huntite-type GdFe3(BO3)4: calculated and measured properties

### Volume
| source | value | notes |
|---|---|---|
| vdW-DF2 | 10.72 Å³/atom | calculated |
| r2SCAN+rVV10 | 9.94 Å³/atom | calculated |
| DFT-LDA | 9.6 Å³/atom | calculated |
| r2SCAN0 | 9.87 Å³/atom | calculated |
| AM05 | 10 Å³/atom | calculated |
| optB88-vdW | 10.18 Å³/atom | calculated |
| r2SCAN+D4 | 9.96 Å³/atom | calculated |
| BEEF-vdW | 10.43 Å³/atom | calculated |
| r2SCAN meta-GGA | 10.01 Å³/atom | calculated |
| PBE0 | 10.02 Å³/atom | calculated |
| RPBE | 10.64 Å³/atom | calculated |
| HSE06 hybrid DFT | 10.02 Å³/atom | calculated |
| DFT (PBE) | 10.31 Å³/atom | calculated |
| DFT (PBEsol) | 9.95 Å³/atom | calculated |
| experiment | 9.87 Å³/atom | 297 K, diffraction |

### Lattice constant c
| source | value | notes |
|---|---|---|
| r2SCAN meta-GGA | 7.582 Å | calculated |
| DFT (PBE) | 7.692 Å | calculated |
| r2SCAN+rVV10 | 7.542 Å | calculated |
| HSE06 hybrid DFT | 7.61 Å | calculated |
| DFT (PBEsol) | 7.545 Å | calculated |
| vdW-DF-cx | 7.549 Å | calculated |
| rVV10 | 7.67 Å | calculated |
| DFT-LDA | 7.424 Å | calculated |
| vdW-DF3-opt2 | 7.575 Å | calculated |
| RPBE | 7.814 Å | calculated |
| PBE0 | 7.607 Å | calculated |
| r2SCAN+D3 | 7.555 Å | calculated |
| r2SCAN0 | 7.553 Å | calculated |
| BLYP | 7.8 Å | calculated |
| experiment | 7.544 Å | 297 K, diffraction |

### Lattice constant a
| source | value | notes |
|---|---|---|
| HSEsol | 9.5 Å | calculated |
| r2SCAN+D4 | 9.556 Å | calculated |
| HSE06 hybrid DFT | 9.551 Å | calculated |
| r2SCANh | 9.547 Å | calculated |
| LAK | 9.61 Å | calculated |
| HSE06+D3 | 9.523 Å | calculated |
| DFT-LDA | 9.467 Å | calculated |
| DFT (PBE) | 9.638 Å | calculated |
| r2SCAN meta-GGA | 9.565 Å | calculated |
| DFT (PBEsol) | 9.556 Å | calculated |
| vdW-DF-cx | 9.592 Å | calculated |
| B3LYP | 9.608 Å | calculated |
| BEEF-vdW | 9.669 Å | calculated |
| PBE0 | 9.551 Å | calculated |
| experiment | 9.52 Å | 297 K, diffraction |

### Highest zone-center phonon (calculated without LO-TO splitting)
| source | value | notes |
|---|---|---|
| r2SCAN+U | 1295 cm⁻¹ | calculated |
| experiment | 1302 cm⁻¹ | powder, IR absorption in KBr |
| experiment | 1280 cm⁻¹ | 295 K, polarized Raman scattering |